| compound | space group | system | measured | theory | remark | E_f [eV/atom] |
|---|---|---|---|---|---|---|
| As2S7 | P-1 | - | - | r2SCAN+D3(BJ) | - | -0.03 |
| Ni3In | I4/mmm | - | Ni3In (P63/mmc): formation enthalpy -46.93 kJ/mol (298.15 K, experimental value quoted from Schmid) | r2SCAN | - | -0.03 |
| UCuSb2 | P4/nmm | - | - | HSE06 | - | -0.61 |
| copper aluminum sulfide | P4_2/m | - | - | r2SCAN | - | -0.83 |
| Ag8In3 | C2/m | - | - | PBEsol | - | -0.06 |
| RuRh2CoAl4 | R-3m | - | - | optB88-vdW | doubtful: it includes the strain energy of another functional's geometry | -0.85 |
| Fe6PtNi2 | P-3m1 | - | - | PET-OMat-S (machine-learned potential) | - | 0.04 |
| Pd2GeS6 | C2/m | - | - | RPA@r2SCAN | - | -0.34 |
| Sn2Au3Co3 | Pm | - | - | PBEsol | - | 0.11 |
| ZnAu2Sc3 | P4/mmm | - | - | r2SCAN | - | -0.73 |
| Zn4AuCdBa2 | Pm | - | - | PET-MAD-S 1.6 (machine-learned potential) | - | -0.30 |
| GeSn4S7Se3 | P3m1 | - | - | r2SCAN+rVV10 | - | -0.46 |
| SnCdSTe | P2_1/m | - | - | r2SCAN | - | -0.40 |
| WGaScO6 | P-31c | - | - | rSCAN | doubtful: it includes the strain energy of another functional's geometry | -2.65 |
| ZrPbSi2O7 | C2 | - | - | PBEsol | - | -2.75 |
| NiRb2F5 | P4/mmm | FM | - | PBEsol | doubtful | -2.31 |
| ordered In1.5Al0.5NAs | Cm | - | - | PBEsol | - | -0.06 |
| Ni7Al | P2/m | - | - | PBEsol | - | -0.17 |
| In5GaP4Sb2 | Cm | - | - | r2SCAN | - | -0.28 |
| YPd5Te | P4/mmm | - | - | LDA | doubtful: it includes the strain energy of another functional's geometry | -0.61 |
| ZrTi3Te8 | R-3m | - | - | rVV10 | - | -0.67 |
| AlYLa2O6 | I4/m | - | - | MACE-MPA-0 (machine-learned potential) | - | -3.44 |
| ordered TlGaSe0.25S0.25Te1.5 | Pm | - | - | LDA | doubtful: it includes the strain energy of another functional's geometry | -0.25 |
| PbHg2SiAs4 | I-42m | - | - | PET-OMat-S (machine-learned potential) | - | 0.09 |